First-principles data

When cubic ordered Ba<sub>0.5</sub>Sr<sub>0.5</sub>Ti<sub>0.5</sub>Zr<sub>0.5</sub>O<sub>3</sub> (F-43m) (on the lattice of BaSrHfZrO6) is calculated with GGA-PBEsol, the computed lowest direct band-gap energy E<sub>dir</sub> is 2.190 eV.

When rock salt ZnO is calculated with HSE06@PBE, the computed lowest direct band-gap energy E<sub>dir</sub> is 3.802 eV. Measurements on ZnO (P63mc) find a band gap of 3.35 eV (300 K).

When tetragonal calcium titanium tin oxide (Ca<sub>2</sub>TiSnO<sub>6</sub>) (I4/m) is calculated with LDA, the computed lowest direct band-gap energy E<sub>dir</sub> is 3.311 eV.

We ran GGA-PBEsol on tetragonal hafnium tungsten oxide (HfWO<sub>5</sub>) (I4mm) (at 12 GPa) and found that its computed lowest direct band-gap energy E<sub>dir</sub> is 1.799 eV.

We ran WC on a 2D form of GeBiSbTe4 (+3% uniaxial strain along a shortest lattice vector) and found that its computed lowest direct band-gap energy E<sub>dir</sub> is 0.833 eV.

When tetragonal sodium niobium oxide (Na<sub>3</sub>NbO<sub>8</sub>) (I-42m) is calculated with HSE06@PBE, the computed lowest direct band-gap energy E<sub>dir</sub> is 5.121 eV.

We ran HSE on monoclinic tantalum vanadium oxide (TaVO<sub>5</sub>) (P2/m) and found that its computed lowest direct band-gap energy E<sub>dir</sub> is 2.287 eV.

When orthorhombic tridymite (SiO<sub>2</sub>) (C222<sub>1</sub>) is calculated with PBE0@PBE, the computed lowest direct band-gap energy E<sub>dir</sub> is 8.273 eV. In experiments on SiO2 (P42/mnm), the optical gap is 8.75 eV (single crystal, 290 K, optical absorption threshold).

We ran SCAN on rhombohedral AgBS<sub>2</sub> (R3m) and found that its computed lowest direct band-gap energy E<sub>dir</sub> is 0.876 eV.

We ran rev-vdW-DF2 on orthorhombic ordered W<sub>0.25</sub>Mo<sub>0.75</sub>Te<sub>2</sub> (Imm2) (-3.6% biaxial strain in the (001) plane) and found that its computed lowest direct band-gap energy E<sub>dir</sub> is 0.860 eV.

When trigonal ordered Zn<sub>0.5</sub>Cd<sub>0.5</sub>Se (P3m1) (+3.6% biaxial strain in the (0001) plane) is calculated with HSE, the computed lowest direct band-gap energy E<sub>dir</sub> is 1.641 eV. Measurements on unstrained Zn0.5Cd0.5Se (alloy, F-43m) find a band gap of 2.1 eV (experimental value quoted from Adachi's 2009 compilation).

We ran GW (G0W0@PBE) on trigonal ordered Sc<sub>0.5</sub>Al<sub>0.5</sub>N (P3m1) and found that its computed lowest direct band-gap energy E<sub>dir</sub> is 4.545 eV.

We ran HSE06@PBE on monoclinic CsH<sub>2</sub>PO<sub>4</sub> (P2<sub>1</sub>/m) (+1.5% biaxial strain in the (001) plane) and found that its computed lowest direct band-gap energy E<sub>dir</sub> is 6.887 eV.

When rhombohedral ordered NaTa<sub>0.5</sub>Nb<sub>0.5</sub>O<sub>3</sub> (R-3) is calculated with PW91, the computed lowest direct band-gap energy E<sub>dir</sub> is 2.307 eV.

We ran r²SCAN on trigonal ordered Cd<sub>0.5</sub>Zn<sub>0.5</sub>S (P3m1) (+2.4% biaxial strain in the (10-10) plane, other dimensions held) and found that its computed lowest direct band-gap energy E<sub>dir</sub> is 1.530 eV.

We ran PBE0@PBE on monoclinic SnGe<sub>2</sub>O<sub>6</sub> (C2) (+2% biaxial strain in the (010) plane) and found that its computed lowest direct band-gap energy E<sub>dir</sub> is 5.171 eV.